{"formula": "C1b MnPtSn", "xc": "PBE", "net magnetization [Bohr magnetons per atom]": 1.3, "measured": "saturation moment per atom 1.17 μB (C1b)"}
{"formula": "shandite Co3Sn2S2", "xc": "PBE", "net magnetization [Bohr magnetons per atom]": 0.1, "measured": "saturation moment per atom 0.12 μB (shandite, single crystal, 5 K, VSM hysteresis loop with fit)"}
{"formula": "TiVO4", "sg": "I-4m2, #119", "case": "+3.6% biaxial strain in (001), no Poisson relaxation", "xc": "PW91", "net magnetization [Bohr magnetons per atom]": 0.2}
{"formula": "Pd2MnNiO4", "sg": "P2/m, #10", "xc": "PBEsol", "net magnetization [Bohr magnetons per atom]": 0.5}
{"formula": "TiPtAl2", "sg": "Fm-3m, #225", "case": "external pressure of 4.5 GPa", "xc": "r2SCAN", "net magnetization [Bohr magnetons per atom]": 0.6}
{"formula": "SrFePt", "sg": "Imma, #74", "xc": "PBE", "net magnetization [Bohr magnetons per atom]": 0.9}
{"formula": "CoCu", "sg": "P-6m2", "case": "+1.6% biaxial strain in the (10-10) plane, other dimensions held", "xc": "PBE", "net magnetization [Bohr magnetons per atom]": 0.8}
{"formula": "MnFePtNi5", "sg": "P4/mmm, #123", "case": "biaxially strained by -2% in the (100) plane", "xc": "optB88-vdW", "net magnetization [Bohr magnetons per atom]": 1.2}
{"formula": "nickel orthotellurate (Ni3TeO6)", "sg": "R3, #146", "xc": "r2SCAN", "net magnetization [Bohr magnetons per atom]": 0.2}
{"formula": "K3NaCuCl6", "sg": "R-3m, #166", "xc": "LDA", "net magnetization [Bohr magnetons per atom]": 0.1}
{"formula": "PtNi2Fe3", "sg": "P3m1, #156", "case": "in the CoNi2Fe3 lattice", "xc": "PBE", "remark": "doubtful: the cells may differ in a second way, such as a distortion that only some of them made, so their differences needn't come from the stated change", "net magnetization [Bohr magnetons per atom]": 1.5}
{"formula": "CdMnTe2", "sg": "P-3m1, #164", "xc": "PBEsol", "net magnetization [Bohr magnetons per atom]": 1.1}